Calculated properties

Crystal	Symmetry	System	expt.	Method	Remark	Result
monoclinic Ta2S5	P2/m	at 3 GPa	-	LAK	-	density of states within about 0.2 eV of the Fermi level 0.421 states/eV per atom
InAl2As3	C222	-1.6% uniaxial strain along [010]	-	GGA-PBEsol	-	energy relative to the unstrained cell 1.240 meV/atom; uniaxial stress, positive in tension -0.961 GPa
cubic Ta3NiGa2B	Fd-3m	-	-	GGA-PBE	-	theoretical gap between filled and empty bands at the mesh's k-points, which can be wider than the band gap (0 if under 0.1 eV) 0.00 eV
GeC5	P3m1	+1.2% biaxial strain in the (0001) plane	-	HSE	doubtful: the k-points may have missed a band edge, or a crossing of bands	theoretical band gap 2.10 eV
monoclinic In2GaSb3	Cc	-	-	r²SCAN	-	volume 33.0 Å³/atom
rhombohedral RuCo3Si4	R3	+4.5% biaxial strain in the (10-10) plane	-	GGA-PBEsol	-	net magnetic moment 0.11 μB/atom
hexagonal Ta4WN5	P-6m2	-1% uniaxial strain along [0001]	-	r²SCAN	-	mean transverse strain 0.233 %
RuNiSi2	P21	-0.8% biaxial strain in the (100) plane	-	GGA-PBE	-	volume 12.2 Å³/atom
orthorhombic ordered PtGe0.5Si0.5	Pmma	-	-	r²SCAN	-	density of states within about 0.2 eV of the Fermi level 0.169 states/eV per atom
MgCdSn4O6	P3m1	-	-	revPBE	-	mean electron effective mass 0.54 m_e
rhombohedral Ag2Ta4O11	R-3c	on the lattice of Na2Ta4O11	-	r²SCAN	-	hole mass (harmonic mean over directions) 2.071 m_e
hexagonal BaSi2	P6/mmm	at 0.5 GPa	BaSi2 (P6/mmm) at ambient pressure: volume = 26.87 Å³/atom (diffraction)	GGA-PBE	-	volume 25.3 Å³/atom
tetragonal Cs2RbTaO8	I-42m	+3% biaxial strain in the (001) plane, other dimensions held	-	DFT-LDA	-	mean distance to the nearest neighbour 1.866 Å; shortest distance from Cs to its first shell of neighbours 2.952 Å; longest distance from Cs to its first shell of neighbours 3.410 Å
monoclinic ZnIn	C2/m	-	-	GGA-PBE	-	density of states within about 0.2 eV of the Fermi level 0.365 states/eV per atom; Drude plasma energy (mean over directions) 9.802 eV; resistivity times mean free path, ρλ (mean over directions) 7.546 10⁻¹⁶ Ω m²
InGa2AlO6	R3	-4.5% uniaxial strain along [1-100]	-	HSE06@PBE	-	theoretical band gap 3.99 eV
orthorhombic ordered CdSe0.5Te0.5	Pmc2_1	-	-	SevenNet-0 (machine-learned potential)	-	volume 33.1 Å³/atom
orthorhombic AgInBi2	Immm	-	-	PET-OMAD-S (machine-learned potential)	-	volume 26.9 Å³/atom
hexagonal NaSrP	P-62m	+1% biaxial strain in the (0001) plane	-	GGA-PBE	-	lattice constant a 7.776 Å; lattice constant c 4.477 Å; density 3.009 g/cm³; mean distance to the nearest neighbour 3.040 Å; shortest distance from Na to its first shell of neighbours 2.924 Å; longest distance from Na to its first shell of neighbours 3.582 Å
trigonal PtSnWS6	P3m1	-	-	PET-OMat-S (machine-learned potential)	doubtful: it includes the strain energy of another functional's geometry	formation energy -0.35 eV/atom
Ga3B2P5	R3m	-	-	DFT-LDA	-	hole mass (harmonic mean over directions) 0.244 m_e
CsNa3S2	C2/m	on the lattice of CsAg3S2	-	PET-OMat-S (machine-learned potential)	-	lowest optical phonon at the zone centre (negative if imaginary) 42.44 cm⁻¹
cubic ThPt2	Fd-3m	-	ThPt2 (I4/mmm): band gap = 0 eV (metallic, no gap)	r²SCAN	-	theoretical band gap 0.00 eV
rock-salt GeSe	-	-	GeSe (Pnma): volume = 22.91 Å³/atom (diffraction)	GGA-PBE	-	volume 22.7 Å³/atom
tetragonal FeCo2Ni	P4/mmm	+0.5% biaxial strain in the (100) plane	-	EAM (force field)	-	energy relative to the unstrained cell 0.127 meV/atom; mean in-plane stress, positive in tension 0.523 GPa